At the r²SCAN level, TiTaAlC (P-3m1) shows a formation enthalpy of -0.70 eV/atom.

According to r²SCAN, cubic Rb4MgPu3O12 (Im-3m) has a formation enthalpy of -2.54 eV/atom.

At the r²SCAN level, cubic ScRhCuSn (F-43m) shows a formation enthalpy of -0.61 eV/atom.

At the r²SCAN level, monoclinic La2Pd3Al9 (C2/c) shows a formation enthalpy of -0.70 eV/atom.

According to r2SCAN+rVV10, orthorhombic Y3BiSe6 (Cmc21) has a formation enthalpy of -1.68 eV/atom.

At the r2SCAN+rVV10 level, tetragonal KNaHgTe2 (I-4m2) shows a formation enthalpy of -0.80 eV/atom.

According to r²SCAN, tetragonal Y2CrAgC (P4/mmm) has a formation enthalpy of -0.31 eV/atom.

According to r2SCAN+rVV10, monoclinic Cu3SeAt (Cm) has a formation enthalpy of -0.06 eV/atom.

At the r2SCAN+rVV10 level, monoclinic C4H16Cl4N2O2Pd (P21/c) shows a formation enthalpy of -0.56 eV/atom.

According to r²SCAN, cubic La12Fe6Bi (Im-3) has a formation enthalpy of 0.02 eV/atom.

At the r²SCAN level, tetragonal Ba2NiZn3Ge4 (P-4m2) shows a formation enthalpy of -0.38 eV/atom.

According to r²SCAN, monoclinic Ba4AmRu3O12 (C2/m) has a formation enthalpy of -2.31 eV/atom.

As measured, La2WO6 (phase not stated) has a formation enthalpy of -2807 kJ/mol. At the r²SCAN level, monoclinic La2WO6 (P2/c) shows a formation enthalpy of -3.25 eV/atom.

According to r²SCAN, tetragonal YTiSn (P4/nmm) has a formation enthalpy of -0.64 eV/atom.

At the r²SCAN level, Zr5In4Al (P4/mmm) shows a formation enthalpy of -0.44 eV/atom.

At the r²SCAN level, monoclinic La2Cr2C3 (C2/m) shows a formation enthalpy of -0.19 eV/atom.

At the r²SCAN level, tetragonal Ti8FeAu3 (P4/mmm) shows a formation enthalpy of -0.30 eV/atom.

According to r²SCAN, ZrPt2Si2 (P4/nmm) has a formation enthalpy of -0.97 eV/atom.

At the r²SCAN level, Na4MnSn3S8 (R-3m) shows a formation enthalpy of -0.93 eV/atom.

According to r²SCAN, tetragonal WNi3Zn2 (P4/mmm) has a formation enthalpy of -0.15 eV/atom.

According to r²SCAN, HfZrAu4 (P4/mmm) has a formation enthalpy of -0.62 eV/atom.

According to r²SCAN, monoclinic SrPt3Ga6 (P21/m) has a formation enthalpy of -0.68 eV/atom.

According to r²SCAN, tetragonal Nb4Co5Bi5 (I-4) has a formation enthalpy of -0.01 eV/atom.

According to r²SCAN, BaSrBiSbO6 (F-43m) has a formation enthalpy of -2.18 eV/atom.

According to r²SCAN, hexagonal RhSb (P63/mmc) has a formation enthalpy of -0.52 eV/atom.

According to r²SCAN, trigonal Ti2C (P-3m1) has a formation enthalpy of -0.70 eV/atom.

At the r2SCAN+rVV10 level, trigonal HgNpS2 (P-3m1) shows a formation enthalpy of -1.24 eV/atom.

According to r²SCAN, tetragonal Ca2Au3 (P4/mbm) has a formation enthalpy of -0.78 eV/atom.

At the r²SCAN level, monoclinic Mo2AsS2 (P21/m) shows a formation enthalpy of -0.67 eV/atom.

At the r2SCAN+U level, trigonal CrSnSbO6 (P-31c) shows a formation enthalpy of -1.94 eV/atom.

According to r²SCAN, rhombohedral Ni2AuSn2Sb2 (R-3m) has a formation enthalpy of -0.13 eV/atom.

In experiments on KTcO4 (I41/a), the formation enthalpy is -1022 kJ/mol (assessed cycle from measured solution and combustion enthalpies). According to r²SCAN, scheelite-type KTcO4 (I41/a) has a formation enthalpy of -1.85 eV/atom.